{"formula": "CaZnPH", "sg": "P63mc", "xc": "WC", "directionally averaged hole effective mass (harmonic mean) [m₀]": 0.391}
{"formula": "Ni5Sn", "sg": "Cmmm, No. 65", "case": "biaxially strained by +3% in the (001) plane", "xc": "PET-OMat-S (machine-learned potential)", "elastic strain energy [meV per atom]": 11.79, "average in-plane stress (σxx + σyy)/2 (tensile > 0) [GPa]": 4.860}
{"formula": "Sb4SeTe5", "sg": "Imm2", "xc": "DFT-r2SCAN", "heat of formation [eV/atom]": 0.03}
{"formula": "KTlI2", "sg": "R-3m, No. 166", "xc": "WC", "calculated direct gap Eg,dir [eV]": 2.930}
{"formula": "Zr2Si", "sg": "Pnma, No. 62", "xc": "DFT-PBEsol", "heat of formation [eV/atom]": -0.73, "measured": "Zr2Si (I4/mcm): formation enthalpy -208.36 kJ/mol (298 K)"}
{"formula": "Sn2Pb2SeTe3", "sg": "P3m1, No. 156", "xc": "DFT (LDA)", "remark": "doubtful: the gap is so narrow that the bands may be crossed or inverted", "calculated bandgap [eV]": 0.05}
{"formula": "ZrO2", "sg": "Pca21", "case": "-1.5% biaxial strain in the (010) plane", "xc": "DFT-HSE06", "V/N [A^3/atom]": 11.1, "measured": "unstrained ZrO2 (Pca21): volume 11.28 Å³/atom (diffraction)"}
{"formula": "K2CdGeSe4", "sg": "I-4", "xc": "GW (G0W0@r2SCAN)", "calculated direct gap Eg,dir [eV]": 3.058, "median photon energy hν for optical transitions [eV]": 6.729}